First-principles data

When As_Si in Ti₃C₂Si MAX phase (1 in 8) is calculated with DFT (r2SCAN), the average DOS within approximately ±0.4 eV of the Fermi level is 0.312 states/eV per atom.
We ran DFT (LDA) on a (010) slab of ordered Mg₀.₅Zn₀.₅O [Cmmm] (3.9 Å film) and found that its surface formation energy is 3.5 J/m².
When HfSn₃O₈ [Pmmm] is calculated with DFT-PBEsol, the volume is 12 A^3/atom.
We ran DFT-PBE on a (010) slab of beta-TaNO (7.6 Å film) and found that its average distance from each atom to its closest neighbor is 1.972 Å, its vertical distance between the film's topmost and bottommost nuclei is 6.527 Å and its shortest interatomic contact is 1.896 Å.
When the (11-20) surface of Ga4P2AsSb [R3m] (10.2 Å film) is calculated with HSEsol, the EA is 4.1 eV.
We ran DFT-PBE on a (100) slab of ordered Ba₀.₅Sr₀.₅HfO₃ [I-42m] (5.9 Å film) and found that its ionization energy is 4.9 eV.
We ran DFT-PBEsol on a (11-20) slab of InY₂ [P6₃/mmc] (8.0 Å film) and found that its average DOS within approximately ±0.2 eV of the Fermi level is 1.302 states/eV per atom.
When RuNi2Si6 [P-3m1] is calculated with DFT-PBEsol, the average DOS within approximately ±0.2 eV of the Fermi level is 0.258 states/eV per atom, the Hill-averaged shear modulus GH is 53.51 GPa, the E_Hill is 144.7 GPa, the elastic stiffness constant C11 is 230.1 GPa, the elastic stiffness constant C12 is 129.9 GPa and the elastic stiffness constant C13 is 112.3 GPa.
We ran DFT (r2SCAN) on Mg_In in InZr₂C [P6₃/mmc] (under -3% of biaxial strain in the (0001) plane (on the ordered crystal's own axes), 12.5% Mg) and found that its average DOS within approximately ±0.4 eV of the Fermi level is 0.393 states/eV per atom.
When Ti_Hf in ordered Hf₀.₂₅Zr₀.₇₅N [Cmmm] (1 in 4) is calculated with DFT (r2SCAN), the average DOS within approximately ±0.4 eV of the Fermi level is 0.325 states/eV per atom.
We ran MACE-MPA-0 (machine-learned potential) on a (100) slab of ordered Hf₀.₅Ti₀.₅O₂ [P2₁] (14.6 Å film) and found that its surface formation energy is 1.1 J/m².
We ran DFT-PBEsol on Co_Ag (q = 0) in Al₂AgCo [P4/mmm] (under -2.4% of biaxial strain in the (001) plane (on the ordered crystal's own axes), 32-atom cell) and found that its average DOS within approximately ±0.4 eV of the Fermi level is 0.455 states/eV per atom, its spin polarization around the Fermi energy is 9.29 % and its max. atomic spin moment ms is 0.321 μ_B.
We ran MACE-MPA-0 (machine-learned potential) on ordered Tl₃Ta₀.₅Nb₀.₅S₂Se₂ [Cmm2] (remark: doubtful: it relaxed to a cell whose proportions differ from the given one's by over 8%) and found that its maximum zone-centre vibrational frequency of the computational cell is 392.6 cm-1 and its ΔH_mix relative to Tl₃NbS₂Se₂ (Fmm2) and Tl₃TaS₂Se₂ (Fmm2) is 0.248 meV atom⁻¹.
We ran DFT-PBEsol on fergusonite YNbO4 [C2/c] and found that its static relative permittivity is 21.
When SiC [Ama2] is calculated with PET-OMat-S (machine-learned potential), the heat of formation is 0.7 eV/atom. Experimentally, SiC (F-43m) has a formation enthalpy of -73.1 kJ/mol (give or take 0.033, at 298 K).
We ran AM05 on Cu_Au (next to 9 Au and 3 Sn) in zeta′-SnAu₅ (5% Cu) (remark: doubtful) and found that its average DOS within approximately ±0.4 eV of the Fermi level is 0.254 states/eV per atom.
When an isolated sheet of Pb₃SnO₄ [I4mm] (2 layers) is calculated with DFT (r2SCAN) (remark: doubtful), the EA is 3.2 eV.
When Mo_W in WGeSi [I4mm] (1 in 9) is calculated with DFT-PBE, the unit-cell edge length a is 3.286 Å, the cell length c is 8.084 Å, the ⟨dNN⟩ (dopant site, 10-fold coordination) is 2.681 Å and the per-atom volume change ΔV/V0 is -0.066 %.
We ran r2SCAN+rVV10 on Sn₃MgO₄ [Pmm2] and found that its me* is 0.40 m₀.
When PdLi₂H₄ [I4/mmm] is calculated with PET-OMat-S (machine-learned potential), the Hill-averaged shear modulus GH is 16.67 GPa, the E_Hill is 42.58 GPa, the elastic stiffness constant C11 is 91.53 GPa, the elastic stiffness constant C12 is 4.49 GPa, the elastic stiffness constant C13 is 6.20 GPa and the elastic stiffness constant C33 is 71.80 GPa.
When Cᵢ (q = 0) in NbTa₅N₆ [Pm] (24-atom cell, from the pure elements) is calculated with DFT (r2SCAN), the defect formation energy is 3.0 eV.
We ran DFT (r2SCAN) on V_P (q = 0) (next to 2 Ga and 2 In) in ordered In₀.₄Ga₀.₄Al₀.₂P [Cm] (30-atom cell, from the pure elements) and found that its defect formation energy is 3.1 eV.
We ran PET-OMAD-S+D3(BJ) (machine-learned potential) on InGaSeTe [R3m] and found that its elastic stiffness constant C44 is 16.20 GPa.
We ran DFT-PBEsol on V_Sc (q = 0) in ordered Sc₀.₂₅In₀.₅Al₀.₂₅N [C2/m] (32-atom cell, from the pure elements) and found that its defect formation energy is 8.8 eV.